Calculations on InSI (space group I41/a) with HSE yield a calculated least direct gap of 2.86 eV, a calculated band gap with spin-orbit coupling of 2.65 eV, a density of 3.72 g/cm³ and an energy above competing phases of -20 meV/atom. Experiment gives InSI (tetragonal) a density of 4.11 g/cm³ (experimental density, not X-ray). Calculations on BaMgO2 (space group P3121) with r²SCAN0 yield a calculated least direct gap of 5.89 eV, a density of 4.81 g/cm³ and an energy above competing phases of 58 meV/atom. Calculations on PtSe (space group P4₂/mmc, No. 131) with HSE yield a calculated least direct gap of 1.26 eV and a calculated band gap with spin-orbit coupling of 1.07 eV. Calculations on InSnS3 (space group R-3) with HSE yield a calculated least direct gap of 1.42 eV. Calculations on GaCrO3 (space group C2/c) with HSE yield a calculated least direct gap of 4.76 eV. Calculations on Y2HgO4 (space group C2/m) with r²SCANh yield a calculated least direct gap of 3.68 eV, a calculated band gap with spin-orbit coupling of 3.59 eV, a density of 7.11 g/cm³ and an energy above competing phases of -16 meV/atom. With HSE, we obtain for Na2BaSnS4 (space group I-42m) a calculated least direct gap of 3.64 eV and a calculated band gap with spin-orbit coupling of 3.61 eV. Experimentally, Na2BaSnS4 (tetragonal, I-42d) has a band gap of 3.27 eV (single crystal). With HSE, we obtain for Al₅C₃N (space group P6₃/mmc, No. 194) a calculated least direct gap of 3.07 eV. With r²SCANh, we obtain for SiTeS (space group C2/m, No. 12) a calculated least direct gap of 2.63 eV, a calculated band gap with spin-orbit coupling of 2.25 eV, a density of 3.14 g/cm³ and an energy above competing phases of 27 meV/atom. Calculations on silicon diselenide (space group I4̄2d, No. 122) with HSE06+D3 yield a calculated least direct gap of 3.03 eV, a density of 4.25 g/cm³ and an energy above competing phases of 5 meV/atom. As measured, SiSe2 (Ibam) has a density of 3.65 g/cm³. With HSEsol, we obtain for NbCsOBr₄ (space group C2, No. 5) a calculated least direct gap of 3.01 eV, a density of 4.36 g/cm³ and an energy above competing phases of 14 meV/atom. With r²SCANh, we obtain for FeCuO₃ (space group R3̄, No. 148) a calculated least direct gap of 1.52 eV, a density of 5.78 g/cm³ and an energy above competing phases of 68 meV/atom. Calculations on Cu₂SiTe₃ (space group Cc, No. 9) with HSE yield a calculated least direct gap of 1.06 eV, a calculated band gap with spin-orbit coupling of 0.82 eV, a density of 5.66 g/cm³ and an energy above competing phases of -5 meV/atom. In experiments on Cu2SiTe3 (phase not stated), the density is 5.47 g/cm³. With HSE, we obtain for Ba3Lu4O9 (space group R3) a calculated least direct gap of 4.99 eV. Experiment gives Ba3Lu4O9 (R3) a band gap of 5.64 eV (powder, diffuse reflectance). With HSE, we obtain for RaP₈ (space group P1̄, No. 2) a calculated least direct gap of 1.82 eV. Calculations on Li4MnSn2Se7 (space group Cc) with HSE yield a calculated least direct gap of 2.47 eV. Calculations on hexagonal InFeO₃ with HSE yield a calculated least direct gap of 3.10 eV and a calculated band gap with spin-orbit coupling of 3.06 eV. With HSE, we obtain for AgCuCdSiTe4 (space group I-4) a calculated least direct gap of 1.48 eV. Calculations on pre-perovskite PTO (space group I4/m, No. 87) with HSE yield a calculated least direct gap of 3.61 eV, a density of 6.80 g/cm³ and an energy above competing phases of -18 meV/atom. In experiments on PbTiO3 (P4mm), the density is 7.72 g/cm³ (ceramic). With PBE0, we obtain for Zr₆Ag₇F₃₁ (space group R3̄, No. 148) a calculated least direct gap of 5.70 eV, a calculated band gap with spin-orbit coupling of 5.57 eV, a density of 5.59 g/cm³ and an energy above competing phases of -4 meV/atom. Calculations on BeHg₂Te₃ (space group Cmc2₁, No. 36) with HSE yield a calculated least direct gap of 1.19 eV, a density of 7.28 g/cm³ and an energy above competing phases of 22 meV/atom.